DFT results

Formula  Symmetry  Case  Method  Remark  Result  experiment
Ag2MgGeS4  I-4, No. 82  -  hybrid DFT (HSE06)  -  computed Eg (direct) 2.43 eV  -
Zn3Ge5Re4O6N10  R3m, No. 160  (11-20)-oriented surface  DFT (PBEsol)  -  ionization potential (IP) 5.49 eV  -
Ba3Ni17Ga10  P-3m1, No. 164  -  DFT (r2SCAN)  -  elastic shear modulus 36 GPa; Young modulus 98 GPa  -
PdIn11W12O48  Cm, No. 8  -  r²SCAN+U  -  cell volume per atom 12.1 Å³/atom  -
LiP3H2  P6122, No. 178  -  DFT (r2SCAN)  -  E_f -0.22 eV/atom  -
Fe4Co3Pt  Im-3m  -  DFT (r2SCAN)  -  E_f -0.17 eV/atom  -
BaCO3·H2O  Ama2  -  hybrid DFT (HSE06)  -  computed band gap 6.45 eV  -
Ca2Zr3Ge4  Pnma, No. 62  -  DFT (r2SCAN)  -  net spin moment 0.00 μB/atom  -
LiBaAl3N4  P-1, No. 2  -  DFT (r2SCAN)  -  volumetric mass density 4.30 g/cm³; signed distance to the hull of all other phases (positive above) 25 meV per atom; cohesive energy of the solid 5.02 eV/atom  -
Heusler Pd2TiSn  Fm-3m  -  DFT (r2SCAN)  -  E_f -0.61 eV/atom  -
zirconium silicon selenide (ZrSiSe)  Pnma, No. 62  -  r²SCAN+rVV10  -  E_f -1.05 eV/atom  -
Y2ZnSe4  R-3m, No. 166  neutral Se vacancy  DFT (r2SCAN)  -  vacancy-induced change in total magnetic moment 0.00 μ_B  -
BaPd7ClF15  R3, No. 146  -  DFT (r2SCAN)  -  E_f -1.66 eV/atom  -
Y9Hf10N20  P-1  -  DFT (r2SCAN)  -  E_f -1.92 eV/atom  -
spinel tin nitride  -  -  r²SCAN+rVV10  -  volumetric mass density 7.47 g/cm³; cohesive energy of the solid 4.24 eV/atom  density 7.42 g/cm³ (γ, spinel)
NiMnO2  R-3m  (10-14) surface  RPBE  on (10−14), C next to Ni, O to Mn  Ea(CO2(g) dissociative adsorption, RPBE) 1.94 eV; transition-state energy ETS for dissociative adsorption of CO2 with the RPBE functional 1.94 eV  -
Mo3MnSi8  C2/m  -  DFT (r2SCAN)  -  E_f -0.36 eV/atom  -
SrCaBe2O4  Pc, No. 7  -  evGW0 from r²SCAN  -  minimum direct band gap (evGW0) 7.83 eV  -
Sc2MgC  R-3m, No. 166  isolated O impurity  DFT (r2SCAN)  -  solution energy of O on the C site -7.60 eV; solution energy of O on the C site at saturation -0.76 eV; volume change per O atom substituting for C -12.8 Å^3  -
β-dimolybdenum nitride  -  -  DFT (r2SCAN)  -  elastic shear modulus 94 GPa; Young modulus 257 GPa  Mo2N (fcc, Fm-3m): Young's modulus 401 GPa (film, nanoindentation)
CoGe2  Cmce  -  DFT (r2SCAN)  -  elastic shear modulus 77 GPa; Young modulus 197 GPa  -
Ag4Co3ReTe16  P-1, No. 2  (01-1)-oriented surface, slab: large  BEEF-vdW, on RPBE's structures  -  ΔE_ads of H* (DFT, BEEF-vdW) -0.10 eV; ΔE_ads of Cl* (DFT, BEEF-vdW) -0.80 eV; E_ads(H) − E_ads(Cl) (BEEF-vdW) 0.70 eV  -
scandium(III) sulfide (Sc2S3)  Fddd, No. 70  -  DFT (r2SCAN)  -  elastic shear modulus 42 GPa; Young modulus 102 GPa  -
Tl7HgRu8O28  R-3m  neutral O vacancy, O-rich  DFT (r2SCAN)  -  formation enthalpy 0.20 eV  -
KBaCrO3I  P4/nmm, No. 129  -  r²SCAN+rVV10  -  exfoliation energy (E_exf) 15.6 meV/Å^2; exfoliation energy excluding the vdW contribution 3 meV/Å^2  -
EuZn7V16O48  C2/m, No. 12  -  hybrid DFT (HSE06)  -  computed band gap 0.50 eV  -
Cs3Sc6O4N4  P21/m, No. 11  -  r²SCAN+rVV10  -  volumetric mass density 3.04 g/cm³; signed distance to the hull of all other phases (positive above) 35 meV per atom; cohesive energy of the solid 5.85 eV/atom; N(EF) 0.17 per eV per atom  -
molybdenum(VI) oxide (MoO3)  P63/m, No. 176  -  r²SCAN+U  -  cell volume per atom 15.4 Å³/atom  MoO3 (Pnma): volume 12.69 Å³/atom (diffraction)
Na5InO4  Pmmn, No. 59  -  hybrid DFT (HSE06)  -  computed band gap 3.32 eV  -
Cs2SnF4  Pmmn, No. 59  -  hybrid DFT (HSE06)  -  computed Eg (direct) 4.86 eV; computed E_gap with SO coupling 4.68 eV  -
W12Po2Se11S11  P31m, No. 157  -  a fit to the RPA's screening (on r²SCAN's bands)  -  range-separation parameter of the model dielectric function 1.33 Å⁻¹  -
CaPb2O2Br2  Pnma, No. 62  -  hybrid DFT (HSE06)  -  computed band gap 3.02 eV  -